In the lab, CaCrO4 (I41/amd) shows a volume of 13.89 Å³/atom (diffraction). CaCrO4 in I41/amd was studied in PET-OMAD-S (machine-learned potential), where its atomic volume equals 13 Å³/atom.
In experiments on unstrained V (bcc, Im-3m), the resistivity is 19.6 μΩ cm (293 K) and the resistivity is 20 μΩ cm (298 K). Within DFT (PBEsol), V in Im-3m (-0.5% biaxial strain in the (001) plane) is found to have a phonon-limited basal-plane resistivity at 300 K of 23.40 μΩ cm, a phonon-limited electrical resistivity ρ_c at 300 K of 23.64 μΩ cm and an electron MFP at 300 K of 1.636 nm.
When Ru (hexagonal, P63/mmc) is measured, the density is 12.3 g/cm³ (298 K). face-centered cubic Ru was studied in DFT (PBEsol), where its lattice constant a equals 3.768 Å, its crystal density equals 12.55 g/cm^3, its average distance from each atom to its closest neighbor equals 2.665 Å and its average distance d_avg from Ru to the 12 nearest atoms equals 2.665 Å.
Within TPSS, SiPt in Pmma, orthorhombic is found to have an average DOS within approximately ±0.2 eV of the Fermi level of 0.352 states/eV per atom.
Measurements on GeO2 (rutile, P42/mnm) find a bulk modulus of 265 GPa. beta-cristobalite-type GeO2 in I-42d, tetragonal was studied in DFT (PBEsol), where its K_0 equals 26 GPa.
ZrTaSi in Ima2, orthorhombic was studied in DFT (r2SCAN), where its atomic volume equals 18 Å³/atom.
Within HSE06+D3(BJ), ordered Li2Se0.75S0.25 in Pm-3m, cubic is found to have a theoretical band gap of 3.8 eV.
Within PBE+D3(BJ), tetragonal rutile SnO2 (+3% (001) biaxial strain) is found to have an E_strain of 17.47 meV atom⁻¹ and an average in-plane stress (σ_xx + σ_yy)/2 (tensile > 0) of 7.353 GPa.